DFT results

Mn2AlB2 MAB phase (Cmmm), +2% uniaxial strain along [100], other dimensions held by GGA-PBEsol → net magnetization 0.15 μB per atom
Na2Fe2OTe2 (I4/mmm), on the lattice of Na2Fe2OSe2 by HSE06 → net magnetization 1.14 μB per atom
tetragonal CoPtCu (P4/nmm) by HSE06 → net magnetization 0.76 μB per atom
rhombohedral NbAgCo₃Ni (R3m), +1.5% biaxial strain in the (0001) plane by MS0 → net magnetization 0.54 μB per atom
cubic SrFeO₃ by HISS → net magnetization 0.80 μB per atom; vs measured: saturation moment per atom 0.7 μB (in a saturating field, 4 K, pulsed-field magnetization along [111])
hexagonal AlCo₃Ge₂ (P6/mmm), on the lattice of SnCo3Ge2 by HSE03 → net magnetization 0.22 μB per atom
tetragonal Co₂Pt₈ZnCd (I4/mmm), at 5 GPa by GGA-PBEsol → net magnetization 0.44 μB per atom
L21 TaCo₂Al, -2.25% uniaxial strain along [110], other dimensions held by r²SCAN → net magnetization 0.50 μB per atom; vs measured: unstrained TaCo2Al (Fm-3m): saturation moment per atom 0.375 μB
trigonal VHfS₃Se (P3m1) by vdW-DF-cx → net magnetization 0.17 μB per atom
trigonal TaCrSiC₃ (P3m1) by r²SCAN+SOC → net magnetization 0.40 μB per atom
rhombohedral MnSiO₃ (R-3), +1.6% biaxial strain in the (0001) plane, other dimensions held by HSE06 → net magnetization 0.00 μB per atom
trigonal CoPdNi₂In (P3m1) by PBEsol+SOC → net magnetization 0.54 μB per atom
Heusler Co₂MnGa (Fm-3m), +2% biaxial strain in the (111) plane by TPSS → net magnetization 1.04 μB per atom; vs measured: unstrained Co2MnGa (cubic Heusler, Fm-3m): saturation moment per atom 1.01 μB
triclinic CoSnCl₅F (P1), at 0.5 GPa by HISS → net magnetization 0.38 μB per atom
hexagonal TiSTe (P-6m2), at 6 GPa by rVV10 → net magnetization 0.05 μB per atom
tetragonal La₆MnZnN₂ (I4/mmm) by TM → net magnetization 0.37 μB per atom